Computed values

compound, symmetry, theory, remark, magnetization M [μB per atom], experimental value
Tl₂Sc₆Sb₃Se₆, "P-31m, No. 162", DFT (r2SCAN), -, 0.0, -
Li₄MgZn₁₁In₂₀Te₈Se₃₆, "C2, No. 5", r²SCAN+rVV10, -, 0.0, -
BaSrBeO₃, "P2₁/c, No. 14", DFT (r2SCAN), -, 0.0, -
TlSbSe₂, "C2/m, No. 12", r²SCAN+rVV10, -, 0.0, -
Li₃Ga₂N₃, "P3m1, No. 156", DFT (r2SCAN), -, 0.0, -
BaZrSeS2, Pnma, r²SCAN+rVV10, -, 0.0, -
Ti₃TaN₄, "R-3m, No. 166", DFT (r2SCAN), -, 0.0, -
Mg₂InAl₃Te₄Se₄, "P2, No. 3", r²SCAN+rVV10, -, 0.0, -
FeBe2, P3m1, DFT (r2SCAN), the magnetic order is undecided, 0.0, FeBe2 (P63/mmc): saturation moment per atom = 0.65 μB (magnetization)
InPO₃, "P2₁, No. 4", vdW-DF3-opt2, -, 0.0, -
Cd5ZnO6, C2/m, hybrid DFT (HSE06), -, 0.0, -
OsIr, "Pmma, No. 51", DFT (r2SCAN), -, 0.0, -